Relaxed structures from a DFT study of W on Nb's site in Nb2O5 (C2/c)

They can include metastable forms and reference structures, such as a clean host or a free molecule. Learned potentials proposed many of the starting structures, and made any amorphous part.

A periodic cell (Nb19O50W, charge -1), relaxed in DD-RSH-CAM with forces of up to 0.15 eV/Å left:
70
Lattice="6.3972 -7.3394 0.0298 -7.8231 -2.4465 5.3619 -4.9713 -7.3394 -5.4214" pbc="T T T"
Nb -0.701 -13.511 -4.086
Nb -3.522 -11.037 -4.051
O 1.044 -14.037 -4
W -3.509 -6.068 -3.957
O -1.756 -15.019 -3.371
O -1.773 -10.112 -3.376
O 2.195 -11.987 -2.775
O -4.238 -9.53 -2.798
O -0.793 -12.481 -2.591
O -7.154 -10.031 -2.637
O -0.768 -7.581 -2.605
O -3.244 -6.993 -2.088
O -3.285 -11.912 -2.039
O 3.153 -9.445 -2.015
Nb -1.416 -10.999 -1.416
O 0.356 -10.38 -1.366
Nb -7.833 -8.524 -1.409
O -6.035 -7.93 -1.365
Nb -1.422 -6.085 -1.381
Nb -4.218 -13.411 -1.339
O -6.035 -12.852 -1.346
Nb 2.175 -10.974 -1.299
Nb -4.227 -8.545 -1.337
Nb 2.167 -6.077 -1.315
O 0.365 -5.469 -1.337
O -2.458 -14.348 -0.683
O -8.827 -11.921 -0.72
O -2.451 -9.441 -0.696
O 3.933 -7.011 -0.654
O -2.437 -4.579 -0.692
O -4.917 -14.969 -0.056
O -4.923 -10.03 -0.113
O 1.466 -7.587 -0.076
O -4.925 -5.125 -0.112
O 1.456 -2.686 -0.08
O -7.879 -14.436 0.06
O -1.5 -11.968 0.082
O -7.854 -9.519 0.051
O -1.472 -7.079 0.075
O -1.484 -2.189 0.083
O -10.298 -10.132 0.621
O -3.982 -12.564 0.67
O -3.952 -7.636 0.663
O 2.416 -5.202 0.682
O -3.954 -2.761 0.667
O -6.765 -11.61 1.292
Nb -8.621 -11.006 1.269
Nb -2.167 -8.6 1.31
O -6.742 -6.725 1.321
Nb -8.557 -6.118 1.285
Nb -2.161 -3.696 1.325
Nb -4.99 -11.041 1.351
O -0.362 -9.178 1.354
Nb 1.452 -8.578 1.389
Nb -4.961 -6.119 1.362
O -0.37 -4.292 1.352
O -3.162 -10.094 2.009
O -9.528 -7.64 1.967
O -3.145 -5.206 2.016
O -5.648 -9.529 2.589
O 0.74 -7.098 2.638
O -5.618 -4.639 2.617
O -2.191 -7.581 2.767
O -8.576 -5.122 2.761
O -4.664 -7.02 3.36
O -4.668 -2.121 3.373
Nb -2.874 -10.982 4.01
O -1.082 -10.36 4.044
Nb -2.867 -6.092 4.021
Nb -5.679 -3.607 4.08

A periodic cell (Nb19O50W, charge -1, net moment 2 μB), relaxed in DD-RSH-CAM with forces of up to 0.21 eV/Å left:
70
Lattice="6.3972 -7.3394 0.0298 -7.8231 -2.4465 5.3619 -4.9713 -7.3394 -5.4214" pbc="T T T"
Nb -0.699 -13.505 -4.081
O 1.044 -14.039 -4.033
Nb -3.53 -11.062 -4.031
W -3.496 -6.066 -3.939
O -1.732 -15.022 -3.383
O -1.759 -10.1 -3.378
O 2.175 -11.973 -2.773
O -4.235 -9.54 -2.798
O -0.775 -12.469 -2.609
O -7.151 -10.035 -2.64
O -0.763 -7.575 -2.607
O -3.233 -7.017 -2.053
O -3.263 -11.924 -2.019
O 3.144 -9.454 -2.003
O -6.051 -12.827 -1.365
Nb -1.459 -11.011 -1.406
Nb -7.832 -8.523 -1.409
O -6.033 -7.924 -1.375
Nb -1.44 -6.082 -1.372
Nb -4.261 -13.486 -1.305
Nb 2.146 -10.958 -1.294
O 0.338 -10.382 -1.348
Nb -4.232 -8.547 -1.344
Nb 2.163 -6.081 -1.311
O 0.359 -5.48 -1.34
O -2.411 -14.343 -0.695
O -8.836 -11.911 -0.72
O -2.453 -9.451 -0.691
O 3.944 -7.009 -0.656
O -2.45 -4.57 -0.7
O -4.866 -14.928 -0.132
O -4.931 -10.026 -0.108
O 1.47 -7.6 -0.097
O -4.93 -5.13 -0.106
O 1.465 -2.698 -0.059
O -7.881 -14.42 0.056
O -1.481 -11.965 0.093
O -7.853 -9.521 0.052
O -1.473 -7.074 0.085
O -1.482 -2.185 0.084
O -10.307 -10.125 0.621
O -3.963 -12.542 0.685
O -3.958 -7.641 0.667
O 2.416 -5.213 0.682
O -3.957 -2.765 0.653
O -6.768 -11.619 1.299
Nb -8.615 -11.008 1.279
Nb -4.989 -11.039 1.349
Nb -2.169 -8.598 1.318
O -6.747 -6.726 1.327
Nb -8.554 -6.113 1.288
O -0.378 -4.296 1.339
Nb -2.171 -3.692 1.321
O -0.366 -9.182 1.352
Nb 1.439 -8.558 1.394
Nb -4.956 -6.125 1.363
O -3.157 -10.093 2.014
O -9.507 -7.634 1.962
O -3.157 -5.205 2.009
O -5.641 -9.532 2.588
O 0.768 -7.086 2.585
O -5.629 -4.645 2.625
O -2.19 -7.578 2.771
O -8.579 -5.123 2.767
O -4.67 -7.02 3.358
O -4.671 -2.123 3.365
Nb -2.873 -10.978 4.012
Nb -2.873 -6.082 4.02
O -1.08 -10.367 4.051
Nb -5.672 -3.612 4.083
